DFT results

We ran LAK on InAl2P3 (indium aluminum phosphide) [P3m1] (uniaxial strain ∥ [1-100]: +1%) and found that its calculated smallest direct gap is 2.702 eV.

When NaBaZrBiO6 [F-43m] (+1.2% (001) biaxial strain) is calculated with HSE06@PBE, the calculated smallest direct gap is 2.664 eV.

As measured, CaMoO4 (I41/a) has a band gap of 3.79 eV (tetragonal scheelite, powder, UV-vis diffuse reflectance). We ran HSE06@PBE on scheelite-type CaMoO4 [I41/a] and found that its calculated smallest direct gap is 5.264 eV.

In the lab, La2O3 (C-form, Ia-3) shows an optical gap of 5.6 eV (film, onset of strong absorption, UV absorption edge). We ran GW (G0W0@PBE) on hexagonal La2O3 [P-3m1] and found that its calculated smallest direct gap is 5.797 eV.

In the lab, MgGeN2 (Pna21) shows a band gap of 4.28 eV (film, optical transmittance). We ran hybrid DFT (HSE06) on MgGeN2 [R3m] (at 10 GPa) and found that its calculated smallest direct gap is 1.736 eV.

Experimentally, unstrained CdSe (zincblende, F-43m) has a band gap of 1.7 eV (300 K). We ran B3LYP on cubic CdSe [F-43m] (+3% [001] uniaxial strain, lateral dimensions fixed) and found that its calculated smallest direct gap is 1.437 eV.

When zinc-blende Si0.5Sn0.5 is calculated with PBE0, the calculated smallest direct gap is 1.899 eV.

We ran HSE06@PBE on RbGeI3 [Pm-3m] (on the lattice of CsGeI3) and found that its calculated smallest direct gap is 0.914 eV.

We ran DFT (r2SCAN) on HfSiO4 [I41md] and found that its calculated smallest direct gap is 3.915 eV.

When LuScAl2O6 (lutetium scandium aluminum oxide) [I-42m] is calculated with RPBE, the calculated smallest direct gap is 3.132 eV.

We ran HSEsol on LaScBr4Cl2 [Pm] (uniaxial strain ∥ [001]: -0.75%) (remark: doubtful: the cell may not be fully relaxed) and found that its calculated smallest direct gap is 3.577 eV.

We ran HSE06@PBE on ordered W0.25Mo0.75S2 [P-6m2] (-2.4% (0001) biaxial strain) and found that its calculated smallest direct gap is 2.405 eV.